DFT results

DFT (PBEsol) predicts that As on the Se site in a sheet of NbSe$_2$ (dopant: As, 3.12%) (remark: doubtful: the cells may differ in a second way, such as a distortion that only some of them made, so their differences needn't come from the stated change) has a DOS within ~0.4 eV of E$_F$ of 0.680 states/eV per atom. SCAN predicts that a neutral P vacancy in SrSnP (P4/nmm) (24-atom cell) has a DOS within ~0.4 eV of E$_F$ of 0.243 states/eV per atom. DFT (PBEsol) gives the (110) surface of 3C-SiC (F-43m) (12.3 Å film, hydrogen-capped) a distance between the slab's top and bottom atomic planes, not counting H of 10.78 Å and a shortest distance between non-H atoms of 1.871 Å. RPBE predicts that Pb$_2$LaPO$_6$ (Fm-3m, #225) has a V/N of 14.1 Å³ per atom. HSE06 hybrid DFT predicts that GeSc$_2$SeTe$_3$(010) surface (Imm2, #44) (t$_{film}$ = 8.7 Å) has an EA of 3.84 eV. PBE+D3 predicts that a neutral Sb vacancy in GaAl2AsSb2 (Cm) (30-atom cell) (remark: doubtful: the moment doesn't fit the electron count, so bands are partly filled on this k-mesh) has a total magnetization of the cell of 0.718 μB and a maximum local spin moment of 0.248 μB. r2SCAN meta-GGA gives Mn on the Cr site in Mo$_3$CrN$_4$ (P-6m2, #187) (1/4 substitution) (remark: doubtful) a substitution energy E$_{sub}$ of -0.04 eV. rSCAN gives a sheet of PbSnI2Br2 a valence band maximum below the vacuum level of 6.44 eV. PET-OMat-S (machine-learned potential) gives NbW (Pm-3m, #221) a V/N of 17.1 Å³ per atom. mBJ gives S on the Cl site in Li$_2$ZnCl$_4$ (I4$_1$/amd, #141) (1/16 substitution) (remark: doubtful) a calculated largest gap near E$_F$ of 2.961 eV. GFN1-xTB (tight binding) gives ordered In$_{0.5}$Ga$_{0.25}$Al$_{0.25}$P$_{0.75}$As$_{0.25}$ (Cm, #8) a mixing energy relative to Ga$_3$AlP$_3$As and In$_3$AlP$_3$As in the R3m structure of -88.22 meV/atom. HSE06@PBE gives a sheet of MgZnSn6O8 (remark: doubtful) a valence band maximum below the vacuum level of 6.05 eV. PET-OMat-S (machine-learned potential) gives the (001) surface of scheelite-type YVO4 (I41/a) (5.6 Å film) a surface energy σ of 0.60 J/m^2. DFT (PBE) predicts that HfNi$_2$Si$_2$ (I4/mmm, #139) has a DOS within ~0.2 eV of E$_F$ of 0.526 states/eV per atom. HSE06 hybrid DFT predicts that a nanosheet of BeCl$_2$ (P-3m1, #164) (number of layers: 1) has a valence band maximum below the vacuum level of 8.50 eV. DFT (PBEsol) gives tetragonal SnP(100) surface (t$_{film}$ = 9.5 Å) an average nearest-neighbor distance ⟨d$_{NN}$⟩ of 2.600 Å, a geometric slab thickness excluding atomic radii of 7.527 Å and a min. internuclear distance of 2.580 Å. Experimentally, PtPb (P63/mmc) has a volume of 21.49 Å³/atom (diffraction). SevenNet-0 (machine-learned potential) predicts that PtPb (P63/mmc) has a V/N of 23.1 Å³ per atom. DFT (PBEsol) gives a neutral O vacancy (next to 2 Mg and 2 Si) in MgSiO$_3$ (R32, #155) (vs. pure elements, 40 atoms/cell) (remark: doubtful: it includes the strain energy of another functional's geometry) an E$_{form}$ of 6.35 eV. PBE+D3(BJ) predicts that a nanosheet of 3R-NbS$_2$ (number of layers: 1) has a workfunction of 6.05 eV. HSE06 hybrid DFT predicts that neutral interstitial Pb in ordered PbHf$_{0.5}$Ti$_{0.5}$O$_3$ (Pmm2, #25) (30-site supercell) has a calculated largest gap near E$_F$ of 1.398 eV and a calculated E$_{LUMO}$ − E$_{HOMO}$ of 0.480 eV. vdW-DF-cx gives a nanosheet of SnCuO$_2$ (P4mm, #99) (number of layers: 1) (remark: doubtful) a DOS within ~0.2 eV of E$_F$ of 0.249 states/eV per atom. SevenNet-l3i5 (machine-learned potential) predicts that Bi on the Ca site in rock-salt CaSe (Fm-3m, #225) (1/16 substitution) has a substitution energy E$_{sub}$ of 3.74 eV. DFT-LDA gives O on the N site (site 2 of 4) in ordered Ba$_{0.5}$Ca$_{1.5}$ZnN$_2$ (Amm2, #38) (1/12 substitution) a calculated E$_{LUMO}$ − E$_{HOMO}$ of 0.000 eV. DFT (PBEsol) predicts that In$_3$NPSb (P3m1, #156) has a calculated band-gap energy of 0.00 eV.